According to RS-DDH, baddeleyite (ZrO₂) has a calculated largest gap near EF of 5.528 eV and a calculated E_gap (HOMO-LUMO) of 5.528 eV. In experiments on it, the band gap is 5.5 eV.

According to GGA-PBEsol, In_Al⁰ (site 2 of 2) in Sc₃In₃Al₂N₈ (space group P3m1) (32-atom host supercell) has a calculated largest gap near EF of 1.583 eV and a calculated E_gap (HOMO-LUMO) of 1.583 eV.

According to HSE, In_Zn (next to 4 Se) in HgZn₂Se₂Te (space group P3m1) (1 of 8 replaced) has a calculated largest gap near EF of 0.468 eV and a calculated E_gap (HOMO-LUMO) of 0.000 eV.

At the HSE level, Se substituting for P in Cs2PtP2 (space group C2/c) (1 in 12) (remark: doubtful) shows a calculated largest gap near EF of 1.060 eV.

At the HSE level, Ag_Na in K₂Na₂SeTe (space group P4mm) (1 of 8 replaced) shows a calculated largest gap near EF of 2.431 eV and a calculated E_gap (HOMO-LUMO) of 2.431 eV.

At the GGA-PBEsol level, a neutral Cd vacancy in Cd2HgZnSe4 (space group P-4m2) (32-atom cell) shows a calculated largest gap near EF of 0.323 eV and a calculated E_gap (HOMO-LUMO) of 0.000 eV.

According to HSE, Sc substituting for Ba in tetragonal BaO2 (space group I4/mmm) (5% Sc) has a calculated largest gap near EF of 2.867 eV, a calculated E_gap (HOMO-LUMO) of 2.867 eV, a net spin magnetic moment per cell of 1 Bohr magnetons and a maximum local spin moment of 0.703 Bohr magnetons.

At the r2SCAN0 level, B_Ga (next to 4 As) in Ga₂Al₄As₅Sb (space group R3) (1 of 8 replaced) shows a calculated largest gap near EF of 2.276 eV and a calculated E_gap (HOMO-LUMO) of 2.276 eV.

According to r²SCAN, V_S⁰ (site 1 of 4) in HgZn₂S₃ (space group R3) (24-atom host supercell) has a calculated largest gap near EF of 1.619 eV and a calculated E_gap (HOMO-LUMO) of 1.619 eV.

At the r²SCAN level, BGe₅N₈ (space group Cc) (intermediate pair) shows a calculated largest gap near EF of 2.615 eV and a calculated E_gap (HOMO-LUMO) of 0.000 eV.

At the PBEsol+SOC level, sillimanite (Al₂SiO₅) shows a calculated largest gap near EF of 5.100 eV and a calculated E_gap (HOMO-LUMO) of 5.100 eV. When it is measured, the band gap is 9.1 eV (single crystal, XPS valence edge plus core-level electron energy loss onset).

According to r2SCANh, Se_O in Ni₂SiO₄ spinel (1 of 16 replaced) has a calculated largest gap near EF of 2.152 eV, a calculated E_gap (HOMO-LUMO) of 2.152 eV, a net spin magnetic moment per cell of 16 Bohr magnetons and a maximum local spin moment of 1.746 Bohr magnetons.